Q: What does PBE give for tetragonal TaP (I41md)?
A: The density is 11.07 g/cm³, the mean distance to the nearest neighbour is 2.533 Å, the lattice constant a is 3.337 Å, the lattice constant c is 11.42 Å and the mean distance from the P site to its 6 nearest neighbours is 2.540 Å.
Experimentally, it has a density of 11.15 g/cm³ (tetragonal) and a = 3.318, c = 11.347 Å (body-centered tetragonal).

Q: What does PBEsol give for orthorhombic Cd3SSe2 (Imm2)?
A: The density is 5.396 g/cm³, the mean distance to the nearest neighbour is 2.564 Å, the lattice constant a is 4.246 Å, the lattice constant b is 12.74 Å, the lattice constant c is 5.999 Å and the mean distance from the Cd site to its 4 nearest neighbours is 2.600 Å.

Task: estimate the rev-vdW-DF2 result for monoclinic Fe2PAsSe6 (Cm).
Answer: density 5.578 g/cm³, mean distance to the nearest neighbour 2.325 Å, lattice constant a 6.238 Å, lattice constant b 10.81 Å, lattice constant c 6.473 Å and β of the conventional cell 109.5 °

Q: What does PBE give for trigonal BiAlO4 (P3121)?
A: The density is 4.975 g/cm³, the mean distance to the nearest neighbour is 1.817 Å, the lattice constant a is 5.302 Å, the lattice constant c is 12.34 Å and the mean distance from the Bi site to its 4 nearest neighbours is 2.018 Å.

Q: What does r2SCAN give for trigonal Ge3SSeTe (P3m1)?
A: The density is 5.245 g/cm³, the mean distance to the nearest neighbour is 2.654 Å, the lattice constant a is 3.965 Å, the lattice constant c is 10.62 Å and the mean distance from the Ge site to its 6 nearest neighbours is 2.916 Å.

Task: estimate the PBE result for tetragonal GaMg4Ni5 (P4/m).
Answer: density 5.529 g/cm³, mean distance to the nearest neighbour 2.555 Å, lattice constant a 6.840 Å, lattice constant c 2.955 Å and mean distance from the Mg site to its 14 nearest neighbours 2.812 Å

Q: What does PBEsol give for 2H delafossite AlAgO2?
A: The density is 6.324 g/cm³, the mean distance to the nearest neighbour is 1.962 Å, the lattice constant a is 2.882 Å, the lattice constant c is 12.18 Å and the mean distance from the Ag site to its 2 nearest neighbours is 2.088 Å.
Experimentally, it has a = 2.896, c = 12.219 Å (2H, single crystal, X-ray diffraction).

Q: What does PBEsol give for monoclinic Cu2P2Se7 (C2/m)?
A: The density is 4.906 g/cm³, the mean distance to the nearest neighbour is 2.291 Å, the lattice constant a is 9.997 Å, the lattice constant b is 9.135 Å, the lattice constant c is 6.374 Å and the β of the conventional cell is 120.4 °.

Q: What does LDA give for B1 CdTe?
A: The density is 7.575 g/cm³, the mean distance to the nearest neighbour is 2.974 Å, the lattice constant a is 5.948 Å and the mean distance from the Cd site to its 6 nearest neighbours is 2.974 Å.
In experiments on CdTe (cubic, F-43m), the density is 5.85 g/cm³.

Q: What does r2SCAN give for tetragonal ZrSnO3 (P4mm)?
A: The density is 5.916 g/cm³, the mean distance to the nearest neighbour is 2.097 Å, the lattice constant a is 4.081 Å, the lattice constant c is 4.347 Å and the mean distance from the Sn site to its 4 nearest neighbours is 2.428 Å.

Task: estimate the LDA result for tetragonal ordered Hf0.5Zr0.5O2 (I-4m2) (remark: doubtful).
Answer: density 6.727 g/cm³

Task: estimate the PBE result for Ge5Sn (R32).
Answer: density 6.416 g/cm³, mean distance to the nearest neighbour 2.970 Å, lattice constant a 5.305 Å, lattice constant c 15.35 Å and mean distance from the Ge site to its 12 nearest neighbours 3.089 Å

Q: What does PBE give for Pt3Co2Al5 (C2/m)?
A: The density is 10.27 g/cm³, the mean distance to the nearest neighbour is 2.529 Å, the lattice constant a is 13.76 Å, the lattice constant b is 3.988 Å, the lattice constant c is 5.277 Å and the β of the conventional cell is 110.6 °.

Task: estimate the PBE result for orthorhombic ordered Zr0.5Ti0.5O2 (Cmmm).
Answer: density 4.734 g/cm³, mean distance to the nearest neighbour 2.006 Å, lattice constant a 6.708 Å, lattice constant b 6.779 Å, lattice constant c 3.133 Å and mean distance from the Zr site to its 6 nearest neighbours 2.100 Å
Measurements on Zr0.5Ti0.5O2 (orthorhombic, Pbcn) find a density of 5.15 g/cm³ (theoretical density from unit cell).

Task: estimate the PBE+D3(BJ) result for trigonal NbSSe (P-3m1).
Answer: density 5.655 g/cm³, mean distance to the nearest neighbour 2.505 Å, lattice constant a 3.367 Å, lattice constant c 12.20 Å and mean distance from the Nb site to its 6 nearest neighbours 2.530 Å

Q: What does PBE give for trigonal Al3N2Sb (P3m1)?
A: The density is 4.078 g/cm³, the mean distance to the nearest neighbour is 2.050 Å, the lattice constant a is 3.113 Å, the lattice constant c is 11.19 Å and the mean distance from the Sb site to its 4 nearest neighbours is 3.027 Å.

Q: What does PBEsol give for monoclinic CdGeAs2 (Cm)?
A: The density is 5.404 g/cm³ and the mean distance to the nearest neighbour is 2.474 Å.
Experimentally, CdGeAs2 (amorphous) has a density of 5.35 g/cm³ (melt-quenched glass).

Task: estimate the PBEsol result for Nb2Si (P-3m1).
Answer: density 6.880 g/cm³, mean distance to the nearest neighbour 2.531 Å, lattice constant a 3.337 Å, lattice constant c 5.353 Å and mean distance from the Si site to its 6 nearest neighbours 2.531 Å

Q: What does rev-vdW-DF2 give for trigonal Sc2Ge2S5 (P-3m1)?
A: The density is 3.533 g/cm³, the mean distance to the nearest neighbour is 2.596 Å, the lattice constant a is 3.761 Å, the lattice constant c is 15.18 Å and the mean distance from the S site to its first shell of neighbours is 2.654 Å.

Q: What does PBE give for cubic Sn3MnTe4 (Pm-3m) (remark: not the ground state)?
A: The density is 6.175 g/cm³, the mean distance to the nearest neighbour is 3.141 Å, the lattice constant a is 6.281 Å and the mean distance from the Mn site to its 6 nearest neighbours is 3.141 Å.

Q: What does PBEsol give for tetragonal CuCs2O2 (I4/mmm)?
A: The density is 4.788 g/cm³, the mean distance to the nearest neighbour is 2.236 Å, the lattice constant a is 4.289 Å, the lattice constant c is 13.62 Å and the mean distance from the Cu site to its 2 nearest neighbours is 1.727 Å.
In experiments on it, a = 3.977, c = 14.559 Å (diffraction).

Q: What does PBE give for cubic Ba (Im-3m)?
A: The density is 3.594 g/cm³.
Measurements on it find a density of 3.6 g/cm³ (bcc, 293 K).

Q: What does PBEsol give for cubic GeTiO4 (F-43m)?
A: The density is 2.256 g/cm³, the mean distance to the nearest neighbour is 1.748 Å, the lattice constant a is 8.160 Å and the mean distance from the Ti site to its 4 nearest neighbours is 1.795 Å.

Q: What does PBEsol give for cubic perovskite RuBaO3?
A: The density is 7.559 g/cm³, the mean distance to the nearest neighbour is 2.153 Å, the lattice constant a is 3.977 Å and the mean distance from the Ba site to its 12 nearest neighbours is 2.812 Å.
Experimentally, it has a = 4.006 Å (powder X-ray diffraction).